Simulation summary

| formula | space group | case | experiment | method | remark | result |
|---|---|---|---|---|---|---|
| SnSiGe<sub>2</sub> | Fmm2, #42 | biaxial ε<sub>∥</sub> = +2%, (001) plane | - | DFT (PBEsol) | - | volume 27 Å³ per atom |
| Ba<sub>2</sub>BiTaO<sub>6</sub> | Pmm2, #25 | biaxial ε<sub>∥</sub> = +1.5%, (001) plane | - | DFT (PBE) | - | energy relative to the unstrained cell 1.793 meV/atom; mean in-plane stress, positive in tension 1.091 GPa |
| AlCo | P4/nmm, #129 | - | - | DFT (LDA) | - | magnetic moment 0.4 μB per atom |
| NbReS4 | - | sheet, +4.8% biaxial strain in its plane | - | DFT (PBE) | - | ionization energy 5.5 eV |
| In<sub>3</sub>GaPSb<sub>3</sub> | Pmm2, #25 | biaxial ε<sub>∥</sub> = +0.75%, (001) plane | - | r2SCAN+D3(BJ)-ATM | - | volume 31 Å³ per atom |
| Nb<sub>4</sub>AsP<sub>3</sub> | C2, #5 | - | - | PET-OMAD-S (machine-learned potential) | - | lowest optical phonon at the zone centre (negative if imaginary) 129.2 cm⁻¹ |
| omega-phase hafnium metal | - | - | Hf (hcp, P63/mmc): density = 13.31 g/cm³ | DFT (PBEsol) | - | density 13.91 g/cm³; mean distance to the nearest neighbour 2.910 Å; lattice constant a 4.912 Å; lattice constant c 3.059 Å; mean distance from the Hf site to its first shell of neighbours 3.130 Å |
| orthorhombic nickel monosilicide | Pnma, #62 | under an applied pressure of 10 GPa | NiSi (Pnma): highest zone-centre phonon = 398 cm⁻¹ (film, Raman scattering at room temperature) | DFT (PBEsol) | without LO-TO splitting | highest zone-center phonon 434 cm⁻¹ |